Calculated properties

Tl2IrSbO8 [Cmmm] | PBEsol (remark: doubtful) | volume 13.1 Å^3/atom
SnAsTe3 [P21/m] | PET-MAD-S 1.6 (machine-learned potential) | volume 32.0 Å^3/atom
MgCdSe2 [Cmc21] | PET-OMat-S (machine-learned potential) | volume 26.5 Å^3/atom
V2NiS6 [C2/m] | rev-vdW-DF2 | volume 16.4 Å^3/atom
Al2Ni4ZrSc [P-6m2] | HSEsol | volume 14.0 Å^3/atom
TaZrPb2O6 [Fm-3m] | SevenNet-l3i5 (machine-learned potential) | volume 14.3 Å^3/atom
delta-TaN, at 7.5 GPa | PET-OMat-S (machine-learned potential) | volume 10.6 Å^3/atom [measured: TaN (P6/mmm) at ambient pressure: volume = 11.28 Å³/atom (diffraction)]
Pt3Sn [Fm-3m] | HSE06 | volume 16.4 Å^3/atom [measured: Pt3Sn (Pm-3m): volume = 16.00 Å³/atom (diffraction)]